DFT results

Task: estimate the MS0 result for Ti5Ni3 intermetallic in P4/mmm (-2.4% biaxial strain in the (001) plane).
Answer: electronic DOS in a window of about ±0.2 eV centered on the Fermi energy 0.931 states/eV per atom

Q: What does rVV10 give for CO2 in Pnma?
A: The volume is 14.0 Å³/atom.
Experimentally, CO2 (Pa-3) has a volume of 14.82 Å³/atom (150 K, diffraction).

Q: What does rev-vdW-DF2 give for ZrHfSnSe6 in P3m1?
A: The volume is 25.5 Å³/atom.

Q: What does GW (G0W0@HSE06) give for Ga2TeSe in Ima2 (+3% biaxial strain in the (001) plane, other dimensions held)?
A: The calculated smallest direct gap is 0.891 eV.
Experiment gives GaTe0.5Se0.5 (alloy, monoclinic, C2/m) a band gap of 1.8 eV (nanostructure, photoluminescence).

Q: What does MACE-MPA-0 (machine-learned potential) give for SnC2Si13 in P-42m (remark: without LO-TO splitting)?
A: The highest-frequency Γ mode without LO–TO splitting is 498 cm⁻¹.

Q: What does MACE-MPA-0 (machine-learned potential) give for Sc5Pt4Hg intermetallic in P4/mmm?
A: The ΔH_f is -1.07 eV atom⁻¹.

Q: What does DFT-PBEsol give for Sc2GeSe in C2/c?
A: The electronic DOS in a window of about ±0.4 eV centered on the Fermi energy is 0.256 states/eV per atom and the ΔE relative to the Pmmn configuration is -8.975 meV/atom.

Q: What does DFT-HSE06 give for CoPSe in P21/c?
A: The cell length a is 5.753 Å, the b lattice parameter is 5.548 Å, the lattice parameter c is 5.705 Å, the ρ is 6.370 g/cc, the mean nearest-neighbour (NN) spacing is 2.244 Å and the lattice angle β of the conventional cell is 104.7 degrees.
In experiments on CoPSe (pyrite type, high-pressure modification, Pa-3), the density is 6.29 g/cm³ (298 K, X-ray density).

Q: What does DFT-PBEsol give for NdRu2AsP in I4mm (remark: doubtful: the cell isn't fully relaxed)?
A: The wavenumber of the lowest-lying optical phonon at the Brillouin zone centre (negative if imaginary) is 99.14 cm⁻¹.

Q: What does DFT (LDA) give for In4Al2N3Sb3 in P3m1?
A: The electronic DOS in a window of about ±0.4 eV centered on the Fermi energy is 0.360 states/eV per atom.

Q: What does DFT-PBEsol give for Co4AgAl5 intermetallic in P4/mmm?
A: The total magnetic moment per atom is 0.04 μB per atom.

Task: estimate the DFT-PBEsol result for Sr4TaSbN2O6 in Amm2.
Answer: calculated E_g 2.61 eV

Q: What does DFT-r2SCAN give for PtO (platinum oxide) in F-43m?
A: The ρ is 11.99 g/cc, the mean nearest-neighbour (NN) spacing is 2.117 Å, the cell length a is 4.890 Å and the minimum nearest-neighbour distance for Pt is 2.117 Å.
In experiments on PtO (tetragonal, P42/mmc), the density is 14.1 g/cm³ (298 K).

Q: What does r2SCAN+rVV10 give for Mn2MoSeTe5 in Cm (remark: doubtful)?
A: The average nearest-neighbor distance at the 6-coordinate Mn site is 2.713 Å.

Q: What does DFT-PBEsol give for Nb6Mg3Ag intermetallic in Amm2?
A: The ΔH_f is 0.13 eV atom⁻¹.

Q: What does DFT-r2SCAN give for Pd5PbAs (palladium lead arsenide) in P4/mmm (-0.8% biaxial strain in the (001) plane)?
A: The avg. in-plane stress (+ = tension) is -1.643 GPa.

Q: What does SOGGA give for HfAlGe (hafnium aluminum germanide) in Cmcm (+1.5% biaxial strain in the (001) plane)?
A: The electronic DOS in a window of about ±0.2 eV centered on the Fermi energy is 0.414 states/eV per atom, the strain energy is 3.488 meV/atom and the avg. in-plane stress (+ = tension) is 2.287 GPa.

Q: What does DFT-r2SCAN give for WNbV2C3 (tungsten niobium vanadium carbide) in R3m?
A: The ΔH_f is -0.44 eV atom⁻¹.

Q: What does BLYP give for PtRhNiAl3 intermetallic in P4mm (+2.4% uniaxial strain along [110])?
A: The electronic DOS in a window of about ±0.2 eV centered on the Fermi energy is 0.441 states/eV per atom.

Q: What does DFT-PBEsol give for Cu3SiTe4 in I-42m?
A: The cell length a is 5.839 Å, the lattice parameter c is 11.76 Å, the ρ is 6.037 g/cc and the mean nearest-neighbour (NN) spacing is 2.527 Å.

Q: What does DFT-PBEsol give for V4NbCN4 in R3m?
A: The volume is 9.0 Å³/atom.

Task: estimate the WC result for CaY3In8 intermetallic in R3m.
Answer: calculated E_g 0.00 eV

Q: What does DFT-HSE06 give for FrAgCu2S2 (francium silver copper sulfide) in C2/c (P-1 order)?
A: The calculated E_g is 2.85 eV.

Q: What does PET-OMat-S (machine-learned potential) give for SnGe3 (tin germanide) in P-4m2?
A: The ΔH_f is 0.04 eV atom⁻¹.